Q: What does PBE+D3 give for the (100) surface of GaAl2P3 in I-4m2 (3.9 Å film)?
A: The electron affinity is 3.5 eV.

Task: estimate the DFT (PBE) result for the (100) In$_5$N$_4$As surface in Imm2 (5.5 Å thick film).
Answer: electron affinity 4.5 eV

Task: estimate the RPBE result for the (010) GaAl$_5$P$_2$As$_4$ surface in Cm (6.0 Å thick film).
Answer: electron affinity 4.8 eV

Q: What does PBE+D3(BJ) give for the (100) Cd$_2$ZnS$_2$Se surface in Imm2 (6.1 Å thick film)?
A: The electron affinity is 3.9 eV.

Q: What does DFT (PBEsol) give for a (110) film of ScInN2 (about 9 Å thick ({100} on the underlying cubic axes))?
A: The electron affinity is 3.8 eV.

Q: What does LDA+SOC give for a film, in (110) orientation, of mercury selenide (HgSe) (roughly 9 Å in thickness, outermost Se sites occupied by Te)?
A: The electron affinity is 4.5 eV.

Q: What does rev-vdW-DF2 give for a freestanding sheet of alpha-germanium monosulfide (number of layers: 3)?
A: The electron affinity is 3.8 eV.
Measurements on GeS (Pnma) find an electron affinity of 4.11 eV (photoemission ionisation energy minus band gap).

Task: estimate the DFT (PBE) result for the (11-20) surface of AuCu3OS in R3m (13.1 Å film).
Answer: electron affinity 4.2 eV

Task: estimate the LDA+U result for the (110) surface of YVO4 in I41/amd (10.1 Å film).
Answer: electron affinity 4.8 eV

Task: estimate the r2SCAN meta-GGA result for a freestanding sheet of Al$_4$Te$_2$SeS.
Answer: electron affinity 3.7 eV

Q: What does rev-vdW-DF2 give for a freestanding sheet of SnBiSbS$_4$ in R3m (number of layers: 2) (remark: doubtful)?
A: The electron affinity is 5.4 eV.

Task: estimate the HSE06 hybrid DFT result for a sheet of WMoTe4 in Pmmn (1 layer).
Answer: electron affinity 3.5 eV

Task: estimate the revPBE+D3(BJ) result for the (110) surface of chalcopyrite MgSiAs2 in I-42d (6.3 Å film).
Answer: electron affinity 4.4 eV

Q: What does PW91 give for the (100) wurtzite-derived magnesium germanium nitride surface (13.8 Å thick film)?
A: The electron affinity is 3.2 eV.

Q: What does r2SCAN+D4 give for a freestanding sheet of brucite (MgH$_2$O$_2$) (number of layers: 2)?
A: The electron affinity is 0.6 eV.

Task: estimate the HSE06@PBE result for a sheet of LaBiO2I2 in P4mm (1 layer) (remark: doubtful).
Answer: electron affinity 4.5 eV

Q: What does DFT (PBE) give for the (110) cubic barium chloride surface in Fm-3m (7.7 Å thick film)?
A: The electron affinity is 1.4 eV.

Q: What does DFT (PBE) give for the (010) Ga$_4$AlAs$_4$Sb surface in Cm (4.1 Å thick film)?
A: The electron affinity is 3.5 eV.

Task: estimate the rev-vdW-DF2 result for a sheet of BP in P-6m2 (1 layer).
Answer: electron affinity 4.3 eV

Q: What does DFT (PBE) give for the (010) LiBeBO$_3$ surface in P-1 (4.0 Å thick film)?
A: The electron affinity is 1.1 eV.

Task: estimate the HSEsol result for the (11-20) face of cadmium sulfide (CdS) in P6$_3$/mmc (15.3 Å thick film).
Answer: electron affinity 4.8 eV
When CdS (P63mc) is measured, the electron affinity is 4.5 eV (approximate value).

Task: estimate the r2SCAN meta-GGA result for the (110) TiRuTe surface in F-43m (6.4 Å thick film).
Answer: electron affinity 3.8 eV

Task: estimate the DFT-LDA result for a freestanding sheet of gallium(II) sulfide (GaS) in R-3m (number of layers: 3).
Answer: electron affinity 4.3 eV

Q: What does DFT (PBE) give for a freestanding sheet of Sn$_2$PtS$_4$Se$_2$?
A: The electron affinity is 4.8 eV.

Q: What does DFT (PBE) give for the (010) γ-yttrium disilicate surface (5.4 Å thick film)?
A: The electron affinity is 2.4 eV.

Task: estimate the RPBE result for the (110) surface of Li4NH in I41/a (5.1 Å film).
Answer: electron affinity 1.3 eV

Task: estimate the r2SCAN meta-GGA result for the (0001) corundum-type gallium oxide surface (9.0 Å thick film).
Answer: electron affinity 3.7 eV
Measurements on Ga2O3 (C2/m) find an electron affinity of 4 eV.

Task: estimate the DFT (PBEsol) result for the (010) face of silica (SiO$_2$) in Pna2$_1$ (10.7 Å thick film).
Answer: electron affinity 4.5 eV
Experimentally, SiO2 (amorphous) has an electron affinity of 0.9 eV (300 K, approximate).

Task: estimate the WC result for the (11-20) surface of Zn2AsBr in R3m (4.0 Å film).
Answer: electron affinity 3.2 eV

Q: What does WC give for the (110) surface of Sn2SiGe in Imm2 (4.1 Å film, hydrogen-capped)?
A: The electron affinity is 3.2 eV.

Q: What does r2SCAN meta-GGA give for the (10-10) surface of PbS in P63mc (14.2 Å film)?
A: The electron affinity is 4.1 eV.
As measured, PbS (Fm-3m) has an electron affinity of 4.6 eV (300 K).

Q: What does AM05 give for the (010) Sc$_2$In$_2$AlN$_5$ surface in Imm2 (4.6 Å thick film)?
A: The electron affinity is 3.1 eV.